First-principles data

Experimentally, unstrained Sb2Te3 (R-3m) has a band gap of 0.28 eV.
Q: What does HSE06 give for Sb2Te3 (R-3m) (-1.5% biaxial strain in the (0001) plane, other dimensions held)?
A: The calculated electronic band gap is 0.00 eV.

Q: What does PBEsol give for Al2NP (P3m1)?
A: The a is 3.457 Å, the c lattice constant is 5.773 Å, the ρ is 2.749 g/cc and the mean NN distance is 2.025 Å.

Q: What does PET-OMat-S (machine-learned potential) give for Cr$_4$MoN$_5$ (P$\bar{6}$m2)?
A: The atomic volume is 8.5 Å³/atom.

Q: What does GW (G₀W₀@PBE) give for InGaS$_2$ (P6$_3$mc)?
A: The calculated electronic band gap is 1.92 eV.

Q: What does HSE03 give for Mg2CdZn3O6 (R3) (+1.2% uniaxial strain along [0001])?
A: The calculated electronic band gap is 2.68 eV.

Experimentally, TaSe2 (R-3m) has a density of 8.593 g/cm³ (CdCl2 type, powder, X-ray density) and a = 3.428, c = 19.1 Å (3R, phase reported at Ta excess x 0.03-0.25).
Q: What does PBE+D3(BJ) give for TaSe2 (R-3m)?
A: The ρ is 8.735 g/cc, the mean NN distance is 2.596 Å, the a is 3.431 Å, the c lattice constant is 18.95 Å and the closest interatomic contact involving tantalum is 2.596 Å.

Task: estimate the r2SCAN+D3(BJ) result for Hf2ZrTaSe8 (P2/m) (+0.5% uniaxial strain along [010]).
Answer: a 6.384 Å, lattice parameter b 3.697 Å, c lattice constant 12.39 Å, ρ 7.162 g/cc, mean NN distance 2.638 Å and minimum distance from Ta to its nearest neighbors 2.609 Å

Q: What does LDA give for Zr$_2$Ir (I4/mcm) (biaxial ε$_∥$ = +0.5%, (001) plane)?
A: The density of states within about 0.2 eV of the Fermi energy is 1.127 states/eV per atom, the E$_{strain}$ is 0.953 meV/atom and the mean in-plane stress σ$_∥$ (positive = tensile) is 1.530 GPa.

Task: estimate the PBEsol result for FePd$_2$Pt (Pmmm) (ε_[010] = -1.6%, uniaxial).
Answer: a 2.715 Å, lattice parameter b 3.765 Å, c lattice constant 5.494 Å, ρ 13.71 g/cc, mean NN distance 2.668 Å and minimum distance from Pt to its nearest neighbors 2.715 Å

As measured, S (Fddd) has a volume of 25.76 Å³/atom (298 K, diffraction).
Q: What does PBE give for S (C2/m) (remark: doubtful)?
A: The atomic volume is 19.8 Å³/atom.

In experiments on unstrained HfO2 (phase not stated), the smallest direct gap is 5.9 eV.
Q: What does PBEsol give for HfO2 (P42/nmc) (+1.6% biaxial strain in the (001) plane)?
A: The calculated E$_g$^dir is 4.353 eV.

Task: estimate the PBEsol result for GaIn2 (P-3m1).
Answer: atomic volume 23.2 Å³/atom